DFT results

double perovskite Sr2ScTaO6 in P21/c, No. 14 | DFT-r2SCAN | mean atomic volume 13.1 Å3/atom
rhombohedral Rh3Ga4 in R-3m, No. 166 | DFT-r2SCAN | mean atomic volume 14.8 Å3/atom
KHS in I4/m | r2SCAN+rVV10 | mean atomic volume 19.8 Å3/atom
NbRhP in Pnma | DFT-r2SCAN | mean atomic volume 14.2 Å3/atom
TaON in Pnma | DFT-r2SCAN | mean atomic volume 9.4 Å3/atom; vs measured: TaON (P21/c): volume 10.66 Å³/atom (diffraction)
rhombohedral MgSeO3 in R-3, No. 148 | r2SCAN+rVV10 | mean atomic volume 12.9 Å3/atom
monoclinic Li2TiO3 in C2/m, No. 12 | r2SCAN+rVV10 | mean atomic volume 8.7 Å3/atom; vs measured: Li2TiO3 (C2/c): volume 8.86 Å³/atom (diffraction)
La2SbO2 in I4/mmm | r2SCAN+rVV10 | mean atomic volume 22.8 Å3/atom
orthorhombic HfPd2Au in Pmmn, No. 59 | DFT-r2SCAN | mean atomic volume 16.5 Å3/atom
GaHf5N6 in R-3m | DFT-r2SCAN | mean atomic volume 12.4 Å3/atom
rhombohedral Mo6SbS8 in R-3, No. 148 | DFT-r2SCAN | mean atomic volume 18.5 Å3/atom
cubic Sc3AlH in Pm-3m, No. 221 | r2SCAN+rVV10 | mean atomic volume 17.3 Å3/atom
monoclinic NdIrSi3H in Cm, No. 8 | DFT-r2SCAN | mean atomic volume 15.5 Å3/atom
tetragonal Na5Sr2Sb3 in I4/mmm, No. 139 | DFT-r2SCAN | mean atomic volume 29.7 Å3/atom
tetragonal CaPtAl4Si2 in P4/mmm, No. 123 | DFT-r2SCAN | mean atomic volume 18.1 Å3/atom
monoclinic NaBaScSi2O7 in P21/m, No. 11 | DFT-r2SCAN | mean atomic volume 13.4 Å3/atom; vs measured: volume 13.35 Å³/atom (diffraction)